DFT results

Fe8MnTa3 (#160) / r2SCAN meta-GGA / formation energy: -0.10 eV atom⁻¹
Bi2In5 (#12) / r2SCAN+rVV10 / formation energy: 0.04 eV atom⁻¹
EuPr5 (#65) / r2SCAN meta-GGA / formation energy: 0.01 eV atom⁻¹
AlB6BiO18Sr6 (#148) / r2SCAN meta-GGA / formation energy: -2.93 eV atom⁻¹
famatinite-type Cu3SbSe4 / r2SCAN+rVV10 / formation energy: -0.22 eV atom⁻¹; vs experiment: formation enthalpy = -178.6 kJ/mol, or -0.2314 eV/atom (powder, 298 K, EMF)
Ga2MoO6 (#60) / r2SCAN+rVV10 / formation energy: -2.09 eV atom⁻¹
AgAlCd2Te4 (#82) / r2SCAN+rVV10 / formation energy: -0.45 eV atom⁻¹
Ir2Mg3O9 (#167) / r2SCAN meta-GGA / formation energy: -1.17 eV atom⁻¹
Cd8MgTe32Zn23 (#111) / r2SCAN+rVV10 / formation energy: -0.53 eV atom⁻¹
BiO7Y3 (#63) / r2SCAN meta-GGA / formation energy: -2.99 eV atom⁻¹
NdFeRu (Imma) / r2SCAN+rVV10 / formation energy: -0.08 eV atom⁻¹
PPt5Zn (#123) / r2SCAN meta-GGA / formation energy: -0.47 eV atom⁻¹
Ca2Cu3Zn2 (#63) / r2SCAN+rVV10 / formation energy: -0.14 eV atom⁻¹
As2SbSe6 (#15) / r2SCAN meta-GGA / formation energy: -0.04 eV atom⁻¹
AsCaSc (#139) / r2SCAN meta-GGA / formation energy: -1.13 eV atom⁻¹
Ba16MnHf7O32 (P4/mmm) / r2SCAN meta-GGA / formation energy: -3.32 eV atom⁻¹